Crystal; Space group; expt.; Method; Remark; Result
monoclinic CaP2O6; No. 12; -; r2SCAN; -; net moment 0.00 μB/atom
K2NiF4-type SnBa2O4; -; volume = 16.17 Å³/atom (diffraction); r2SCAN+rVV10; -; volume 16.2 Å³/atom
tetragonal Ru2YB2; No. 139; -; r2SCAN; -; energy of formation -0.55 eV/atom
tetragonal TlCsPo4; No. 123; -; PBE; -; net moment 0.00 μB/atom
monoclinic RhTeBr; No. 12; -; r2SCAN+rVV10; -; "density 6.86 g/cm³; energy above competing phases -38 meV/atom; cohesive energy 3.81 eV/atom"
orthorhombic CdSrBaSb2; No. 36; -; HSE06; -; volume 35.7 Å³/atom
Sr2Pd2Cd; Immm; -; r2SCAN; -; "share of sunlight that a flat surface absorbs 42 %; plasmonic quality −ε1/ε2 at 633 nm 0.25; reflectance at 633 nm 47 %; transmittance of daylight through a film 10 nm thick 42 %; contrast of the reflectance between polarisations at 633 nm 22 points; mean ε2 of the transitions between bands from 800 to 2500 nm 23.3"
hexagonal ZrKSe2; No. 194; -; r2SCAN; -; net moment 0.00 μB/atom
RbKTeSe2; Cm; -; HSE06; -; volume 35.5 Å³/atom
trigonal PbClF; No. 157; -; r2SCAN+rVV10; -; net moment 0.00 μB/atom
tetragonal Sr2NF; No. 141; -; r2SCAN; without LO-TO splitting; top optical phonon 396 cm-1
LiInS2; Pna21; -; r2SCAN; -; energy of formation -1.14 eV/atom
ScZrMoAl3; R-3m; -; anisotropic Eliashberg theory in PBEsol; -; superconducting temperature by anisotropic Eliashberg theory 0.2 K
rhombohedral In2PbTe4; No. 166; -; r2SCAN+rVV10; -; energy of formation -0.39 eV/atom
trigonal SnPo2; No. 164; -; r2SCAN; -; energy of formation -0.04 eV/atom
tetragonal In2PdMg2; No. 123; -; r2SCAN+rVV10; -; volume 20.1 Å³/atom